We ran PET-OMAD-S (machine-learned potential) on tetragonal sodium metaantimonate in P4/mbm (at 8 GPa) and found that its atomic volume is 11.1 Å³ per atom. Measurements on NaSbO3 (R-3) at ambient pressure find a volume of 12.92 Å³/atom (diffraction).
When monoclinic KScGa8 in C2/m is calculated with PET-OMat-S (machine-learned potential), the atomic volume is 20.7 Å³ per atom.
We ran r2SCAN on Ti2PtPdSi4 in Pm (+2% uniaxial strain along [010]) and found that its atomic volume is 14.8 Å³ per atom.
When orthorhombic CoFe in Cmmm is calculated with SCAN, the atomic volume is 11.2 Å³ per atom. Experiment gives CoFe (Pm-3m) a volume of 11.66 Å³/atom (diffraction).
We ran PBE on rhombohedral NaBiSeTe in R3m and found that its atomic volume is 30.6 Å³ per atom.
We ran SevenNet-l3i5 (machine-learned potential) on rhombohedral Hf5CN4 in R-3m (+1% uniaxial strain along [0001]) and found that its atomic volume is 11.9 Å³ per atom.
When Mo in Im-3m is calculated with PBE, the atomic volume is 15.8 Å³ per atom. Measurements on it find a volume of 15.57 Å³/atom (diffraction).
When Y2Sc3N5 in C2/m (+3% biaxial strain in the (100) plane) is calculated with r2SCAN, the atomic volume is 13.4 Å³ per atom.
When monoclinic AsSb3SeTe5 in Cm is calculated with PBE+D3(BJ), the atomic volume is 29.2 Å³ per atom.
We ran PBE+D3(BJ) on Cd6S5Se in P3m1 and found that its atomic volume is 25.8 Å³ per atom.
When tetragonal AlGaAs2 in P-4m2 (-1.6% biaxial strain in the (001) plane) is calculated with PBEsol, the atomic volume is 22.4 Å³ per atom.
We ran PBE on tetragonal W2AuAl5 in P4/mmm (at 5 GPa) and found that its atomic volume is 15.2 Å³ per atom.
When trigonal Sn2GeSe3 in P-3m1 (-0.75% biaxial strain in the (0001) plane) is calculated with PBE, the atomic volume is 25.9 Å³ per atom.
When monoclinic ZrSnS4 in P2/m (+1% uniaxial strain along [001]) is calculated with PBE+D3(BJ), the atomic volume is 22.4 Å³ per atom.
We ran PET-OMAD-S (machine-learned potential) on tetragonal Ni5Zn2Al3 in P4/mmm (+2% biaxial strain in the (100) plane) and found that its atomic volume is 11.7 Å³ per atom.
When ε-FeSi in P213 (+2% biaxial strain in the (111) plane) is calculated with PBEsol, the atomic volume is 11.1 Å³ per atom.
When Cu2CoSiS4 in I-42m (+0.8% biaxial strain in the (001) plane) is calculated with SevenNet-0 (machine-learned potential), the atomic volume is 17.8 Å³ per atom. Measurements on unstrained Cu2CoSiS4 (I-42m) find a volume of 17.87 Å³/atom (diffraction).
When tetragonal TaSbO5 in I4mm (at 10 GPa) is calculated with MACE-MPA-0 (machine-learned potential), the atomic volume is 17.5 Å³ per atom.
When tetragonal SnWO5 in I4mm is calculated with PW91, the atomic volume is 19.3 Å³ per atom.
We ran PET-OMat-S (machine-learned potential) on Ga2NP in P3m1 (P3m1 order with 12% unlike pairs) and found that its atomic volume is 16.0 Å³ per atom.
When rhombohedral LiBiSn2O6 in R3 (at 4 GPa) is calculated with PET-MAD-S 1.6+D3(BJ) (machine-learned potential), the atomic volume is 12.1 Å³ per atom.
When hexagonal ZrMoN2 in P-6m2 (+0.5% uniaxial strain along [1-100]) is calculated with PBE, the atomic volume is 11.1 Å³ per atom.
We ran MACE-MPA-0+D3(BJ) (machine-learned potential) on Al5As4Sb in R3m and found that its atomic volume is 23.8 Å³ per atom.
We ran PBEsol on tetragonal Ru3Rh2Al5 in P4/mmm (+1% biaxial strain in the (100) plane) and found that its atomic volume is 13.3 Å³ per atom.
We ran BLYP on orthorhombic Pb3HfTi2O9 in Cmmm (at 2 GPa) and found that its atomic volume is 13.5 Å³ per atom.
When trigonal Bi3Te2Se in P3m1 is calculated with LDA, the atomic volume is 31.4 Å³ per atom.
When trigonal Ti3GeO8 in P3m1 (+1% biaxial strain in the (11-20) plane) is calculated with MACE-MPA-0 (machine-learned potential), the atomic volume is 24.1 Å³ per atom.
When hexagonal LaPt3Ga2 in P6/mmm is calculated with PBEsol, the atomic volume is 18.0 Å³ per atom.
When monoclinic ZrSi5C2Ge4 in Pm is calculated with PET-MAD-S 1.6 (machine-learned potential), the atomic volume is 17.1 Å³ per atom.
When Ba3HfZr2O9 in Cmmm is calculated with SevenNet-l3i5 (machine-learned potential), the atomic volume is 15.2 Å³ per atom.
We ran CHGNet 0.3.0 (machine-learned potential) on rhombohedral K2Br3 in R-3c (at 2 GPa) and found that its atomic volume is 32.7 Å³ per atom.
When 4H-carborundum (-3.6% biaxial strain in the (0001) plane) is calculated with Tersoff (force field), the atomic volume is 9.7 Å³ per atom. In the lab, unstrained SiC (R3m) shows a volume of 10.33 Å³/atom (diffraction).